DFT results

We ran DFT (PBEsol) on SrPdGa₃ (I4mm, #107) and found that its volume is 20.0 Å³/atom. We ran optB88-vdW on MgY2Ag (P4/mmm) and found that its volume is 25.0 Å³/atom. When CaAg2Ge2 (I4/mmm) is measured, the volume is 20.49 Å³/atom (diffraction). We ran DFT (PBEsol) on CaAg₂Ge₂ (I4/mmm, #139) and found that its volume is 19.8 Å³/atom. When Mn₂Ge (P6₃/mmc, #194) (+1% (0001) biaxial strain) is calculated with r2SCAN meta-GGA, the volume is 14.0 Å³/atom. When Rb₂NaP (P6₃/mmc, #194) is calculated with AM05, the volume is 33.9 Å³/atom. When LaPtNiAl (R3m) is calculated with SCAN+rVV10, the volume is 19.3 Å³/atom. We ran r2SCAN meta-GGA on ScCo₄Zn (F4̄3m, #216) ([111] axis strained uniaxially by +3%) and found that its volume is 13.0 Å³/atom. When CsCaH2F (P4/mmm) is calculated with r2SCAN meta-GGA, the volume is 19.0 Å³/atom. Measurements on Se (P21/c) find a volume of 30.28 Å³/atom (diffraction). When Se (P3221) is calculated with r²SCAN+D3(BJ), the volume is 28.5 Å³/atom. When Zn3CdSe4 (Amm2) is calculated with r2SCAN meta-GGA, the volume is 25.4 Å³/atom. We ran HSE06+D3(BJ) on Al₂Sn₄O₁₁ (P1̄, #2) and found that its volume is 12.2 Å³/atom. We ran HSE06 hybrid DFT on Sc₄Au₃Al (R3̄m, #166) (pressure: 3 GPa) and found that its volume is 19.0 Å³/atom. We ran r2SCAN meta-GGA on Si4GeSn3 (R3) and found that its volume is 23.3 Å³/atom. We ran MACE-MPA-0 (machine-learned potential) on Pb₂CdSnTe₄ (R3̄m, #166) and found that its volume is 33.0 Å³/atom. We ran PET-OMat-S (machine-learned potential) on V₃Mo₂ (Fmmm, #69) and found that its volume is 14.3 Å³/atom. When In₂Sb (P6₃/mmc, #194) is calculated with DFT (PBEsol), the volume is 26.2 Å³/atom. When ordered Cd₀.₇₅Zn₀.₂₅Se (I4̄2m, #121) is calculated with HSE06 hybrid DFT, the volume is 27.4 Å³/atom. When VPt₂Ag (P4/mmm, #123) is calculated with HSE06 hybrid DFT, the volume is 15.0 Å³/atom. When BaZnAl₃ (I4̄m2, #119) is calculated with optB86b-vdW, the volume is 22.9 Å³/atom. We ran DFT (PBEsol) on Be₂CdZn₂S₅ (R3m, #160) (+3% (112̄0) biaxial strain) and found that its volume is 18.8 Å³/atom. We ran mBEEF on KCsAl2Si2 (P4mm) and found that its volume is 29.3 Å³/atom. When ordered BaS₀.₂₅Se₀.₇₅ (R3̄m, #166) is calculated with r²SCAN50+SOC, the volume is 35.4 Å³/atom. When CsCd₄P₂As (P4/mmm, #123) is calculated with SG4, the volume is 25.8 Å³/atom. When CaAl₂B₂O₇ (R32, #155) (pressure: 4 GPa) is calculated with r²SCAN+D4, the volume is 12.6 Å³/atom.